2H-WTe₂, freestanding sheet, thickness of 2 layers by vdW-DF-cx => VBM depth below vacuum 4.8 eV
TaSi₂C₃ in P3m1, (11-20) facet, slab thickness = 4.7 Å by LDA => near-Fermi-level density of states (DOS, window half-width ≈ 0.2 eV) 0.287 states/eV per atom
titanium nitride (TiN), (0 0 1) facet, slab thickness = 8.5 Å by PBE => nearest-neighbor distance averaged over all atoms 2.052 angstrom, distance between the top and bottom atomic planes of the slab 6.461 angstrom, shortest interatomic distance 1.980 angstrom
chromium platinum selenide (Cr₃PtSe₈), freestanding sheet by r2SCAN => work function 6.0 eV
rutile VO₂, (1 0 0) facet, slab thickness = 9.1 Å by PET-OMAD-S (machine-learned potential) => E_surf 0.7 J m⁻²
sodium molybdenum oxide (Na₂MoO₄) in Fd-3m, neutral V_{Na} defect, simulation box of 28 atoms by PBEsol => net spin magnetisation per cell 0.999 μ_B, maximum local spin moment 0.093 μ_B
tin oxide (SnO) in Pmn2₁, freestanding sheet, 1L nanosheet by rVV10 => E_vac − E_CBM 3.1 eV; vs observed: SnO (P4/nmm): electron affinity 3.8 eV (printed film about 4 nm thick, UPS)
intermetallic Cu₃Sn in P6₃/mmc, (0001) facet, slab thickness = 4.3 Å by vdW-DF-cx (remark: doubtful: it includes the strain energy of another functional's geometry) => E_surf 1.4 J m⁻²
InAlAsBi in Cm by PBE => Voigt–Reuss–Hill shear modulus 22.58 GPa, E_VRH 57.59 GPa, Poisson's ratio (Voigt–Reuss–Hill average) 0.275, longitudinal sound speed in the polycrystalline material 3.593 km s⁻¹, polycrystalline transverse sound velocity 2.001 km s⁻¹, Debye temperature from elastic wave velocities 210.4 K
yttrium scandium indium nitride (YScInN₃) in Imm2, (0 1 0) facet, slab thickness = 9.5 Å by PET-MAD-S 1.6 (machine-learned potential) => E_surf 1.1 J m⁻²
ordered ZrSe₁.₅S₀.₅ in P2₁ by GFN1-xTB (tight binding) => bulk modulus B0 51 GPa
ordered Sc₀.₅Al₀.₅N in P3m1 by PBE0 => theoretical energy gap 4.9 eV
Mn2OS in R-3m, neutral O vacancy, 28-atom cell by PBEsol (remark: not the ground state) => near-Fermi-level density of states (DOS, window half-width ≈ 0.4 eV) 0.608 states/eV per atom, spin polarization near the Fermi level -8.87 %, net spin magnetisation per cell 55.06 μ_B, maximum local spin moment 3.848 μ_B
MnP-type CrP in Pnma, (100) surface, 8.0 Å film by r2SCAN => net magnetization 0.7 Bohr magnetons per atom
niobium tungsten oxide (NbWO₄) in P-6m2, Sb_{W} defect, doped at 1 in 4, biaxially strained by +1.5% in the (0001) plane by PBE+D3(BJ) => unit cell dimension a 2.935 angstrom, unit-cell parameter c 9.812 angstrom, doped-site bond distance d_avg, averaged over the 6 nearest neighbours 2.248 angstrom, change in average atomic volume 0.185 %
hexagonal GeO₂ by mBJ => electron effective mass 0.53 m_e
Co4HfZrSiGe3 in Amm2 by PBEsol => V/N 14 Å^3/atom
hafnium rhodium germanide (HfRhGe) in P-62m by PET-MAD-S 1.6 (machine-learned potential) => V/N 16 Å^3/atom
platinum sulfide (PtS₂) in P-3m1, freestanding sheet, thickness of 4 layers by HSE06 => theoretical energy gap 0.9 eV; vs observed: PtS2 (1T layered, P-3m1): band gap 1.03 eV (few layers, film, 3.8 nm, 77 K, STS)
intermetallic NaGa₄ in I4/mmm, (1 0 0) facet, slab thickness = 8.4 Å by r2SCAN => nearest-neighbor distance averaged over all atoms 2.675 angstrom, distance between the top and bottom atomic planes of the slab 6.585 angstrom, shortest interatomic distance 2.476 angstrom
scandium indium aluminum nitride (Sc₂InAlN₄) in P2/m, neutral Al_{Sc} defect (site 2 of 2), 32-atom supercell, referenced to the pure elements by PET-OMat-S+D3(BJ) (machine-learned potential) => defect formation energy 1.6 eV
PdSe2 in Pa-3, (100) surface, 9.3 Å film by PBEsol => E_surf 0.3 J m⁻²
intermetallic NbMo₂ in P-3m1, (10-10) facet, slab thickness = 5.3 Å by AM05 (remark: doubtful: the cells may differ in a second way, such as a distortion that only some of them made, so their differences needn't come from the stated change) => near-Fermi-level density of states (DOS, window half-width ≈ 0.2 eV) 1.117 states/eV per atom
BAlN2 in Pmn21, (010) surface, 20.2 Å film by LDA => VBM depth below vacuum 4.8 eV
MnFe6 in C2/m, (100) surface, 13.1 Å film by PBEsol => near-Fermi-level density of states (DOS, window half-width ≈ 0.2 eV) 1.102 states/eV per atom, spin polarization near the Fermi level 26.27 %, maximum local spin moment 2.689 μ_B
cadmium oxide (CdO) in Fm-3m, neutral V_{O} defect, 32-atom simulation cell, O-rich chemical potentials by PBE => defect formation energy 2.5 eV
PdNiGeSi in Pmn2₁ by PET-OMat-S (machine-learned potential) => E_f -0.4 eV per atom
Ag, (001) thin film, approx. thickness 10 Å, Cu instead of the outermost Ag by RPBE => near-Fermi-level density of states (DOS, window half-width ≈ 0.2 eV) 0.283 states/eV per atom
Mg₂FeClBr₅ in P3m1 by PBE+rVV10L => near-Fermi-level density of states (DOS, window half-width ≈ 0.4 eV) 0.289 states/eV per atom, spin polarization near the Fermi level -99.84 %, maximum local spin moment 3.494 μ_B
WSTe in R3m, freestanding sheet, thickness of 2 layers by PET-OMAD-S+D3(BJ) (machine-learned potential) => cleavage energy Ecl 1.1 J m⁻²
BaSrZrTiO₆ in I-4 by r2SCAN (remark: doubtful) => harmonic mean of the directional hole effective masses 1.401 m_e
CoPAs₂Cl₂ in C2, freestanding sheet, thickness of 2 layers by LDA => work function 4.9 eV